Simulation summary

In experiments on BaS2 (C2/c), the band gap is 2.72 eV (nanostructure, diffuse reflectance). HSE06 gives BaS2 [C2/c] a calculated band gap of 2.7 eV.
r2SCAN+rVV10 gives CaMnIn4Se8 [R3m] a calculated band gap of 0.0 eV.
HSE06 predicts that Ag$_{2}$VO$_{2}$(AsO$_{4}$) [P$\bar{1}$] has a calculated band gap of 2.9 eV.
HSE06 gives CaAg₂RuF₈ [P2/m, no. 10] a calculated band gap of 2.1 eV.
HSE06 predicts that C$_{13}$H$_{9}$BrO [P$\bar{1}$] has a calculated band gap of 4.0 eV.
r2SCAN predicts that RaSn(BO$_{3}$)$_{2}$ [R$\bar{3}$] has a calculated band gap of 4.4 eV.
HSE06 gives Cs$_{2}$TlWCl$_{6}$ [Fm$\bar{3}$m] a calculated band gap of 3.2 eV.
r2SCAN predicts that Pd$_{6}$AlSe$_{2}$ [I4mm] has a calculated band gap of 0.0 eV.
HSE06 gives iron trifluoride [P6/mmm] a calculated band gap of 5.0 eV.
r2SCAN gives MgRuPt$_{6}$ [C2/m] a calculated band gap of 0.0 eV.
HSE06 predicts that K$_{6}$TiF$_{12}$ [R$\bar{3}$] has a calculated band gap of 0.0 eV.
HSE06 predicts that La4NiFe3O12 [P-1] has a calculated band gap of 0.0 eV.